Calculated properties

* tetragonal Mg2RuAl (No. 99): r2SCAN meta-GGA hyperbolic window width 0.00 eV, mean ε2 over 800–2500 nm (interband only, no Drude term) 16
* FeC6O2N6H8 (C2/m): r²SCAN+rVV10 shifted to the HSE06 gap n (λ = 589 nm, E at 5° to a) 1.47, 589 nm index of refraction with vibration direction nearly normal to (001) 1.60, index of refraction for b-polarized light (589 nm) 1.90
* tetragonal CdAu2I4 (No. 82): r²SCAN+rVV10 shifted to the HSE06 gap n_⊥c (λ = 589 nm) 2.66, refractive index n in the crystallographic c direction at λ = 589 nm 2.69
* NaPu(CO3)2 (Pmc21): r2SCAN meta-GGA nearest-neighbour C–O distance 1.28 Å, nearest-neighbour Na–O distance 2.30 Å, nearest-neighbour Pu–O distance 2.44 Å
* tetragonal Ni5SbAs (No. 123): r2SCAN meta-GGA nearest-neighbour Ni–As distance 2.33 Å, NN Ni–Ni separation 2.60 Å, nearest-neighbour Ni–Sb distance 2.60 Å
* La3Rh7Ir2 (R-3m): r2SCAN meta-GGA hyperbolic window width 0.00 eV, mean ε2 over 800–2500 nm (interband only, no Drude term) 54
* monoclinic C10H22Cl4Se2Sn (No. 15): r²SCAN+rVV10 heat of formation -0.30 eV atom⁻¹
* Gd3CBr5 (P-1): r²SCAN+rVV10 valence-band separation E_v1 − E_v2 within the VBM spin channel 1.26 eV
* triclinic KZnB3O6 (No. 2): r2SCAN meta-GGA magnitude of e²qQ/h at the Zn site 20.5 MHz, highest NQR transition frequency for Zn 5.97 MHz
* orthorhombic Pr6N3S4Br (No. 62): r2SCAN meta-GGA mean Bader basin volume V_Bader of Pr 20.1 Å^3, mean Bader basin volume V_Bader of N 18.6 Å^3, mean Bader basin volume V_Bader of S 29.1 Å^3, mean Bader basin volume V_Bader of Br 33.1 Å^3
* tetragonal Ni12Sn3Si (No. 123): r2SCAN meta-GGA per-atom electron population of the occupied Ni(3d) states 8.9, mean energy of the filled nickel 3d states measured from the Fermi level -1.90 eV, per-atom electron population of the occupied Sn(5s) states 1.5, mean energy of the filled tin 5s states measured from the Fermi level -8.57 eV, per-atom electron population of the occupied Sn(5p) states 2.9, mean energy of the filled tin 5p states measured from the Fermi level -4.63 eV
* triclinic C15H8FNO2 (No. 2): r²SCAN+rVV10 mean Bader basin volume V_Bader of C 9.8 Å^3, mean Bader basin volume V_Bader of H 6.1 Å^3, mean Bader basin volume V_Bader of O 15.2 Å^3, mean Bader basin volume V_Bader of N 12.9 Å^3, mean Bader basin volume V_Bader of F 16.8 Å^3
* monoclinic Na2InUBr8 (No. 10): r²SCAN+U valence-band separation E_v1 − E_v2 within the VBM spin channel 0.00 eV, energy spacing ΔE between the α- and β-spin valence-band tops 2.02 eV
* rhombohedral Na4BeP2 (No. 166): r2SCAN meta-GGA electron density-of-states effective mass 0.26 m₀, effective density of states for electrons at T = 300 K 3.4e+18 per cm³, energy of the next conduction band above the lowest one 2.21 eV, effective mass (holes) 1.6 m₀, m*_DOS,h 3.7 m₀, 300 K effective density of valence-band states N_V 1.8e+20 per cm³
* triclinic Tl3TiOF5 (No. 1): HSE06 hybrid DFT calculated minimum vertical gap between the valence and conduction bands 4.92 eV, calculated band gap with SOC 4.60 eV, calculated minimum vertical band gap in the presence of SOC 4.76 eV
* w-boron nitride: r2SCAN meta-GGA G 405 GPa, modulus of elasticity 903 GPa, Poisson's coefficient ν 0.12, crystallographic density D_x 3.49 g/cc, bulk modulus under hydrostatic loading 392 GPa, universal anisotropy index (5G_V/G_R + K_V/K_R − 6) 0.09; vs experimental value: density = 3.48 g/cm³ (wurtzite, 300 K), bulk modulus = 400 GPa (wurtzite, 300 K); BN (cubic, F-43m): Poisson's ratio = 0.12 (polycrystal, 298 K); BN (hexagonal, P63/mmc): Young's modulus = 33.9 GPa (ceramic, 296 K, hot-pressed, anisotropic, perpendicular direction); BN (zincblende, F-43m): shear modulus = 399 GPa (single crystal, Brillouin scattering)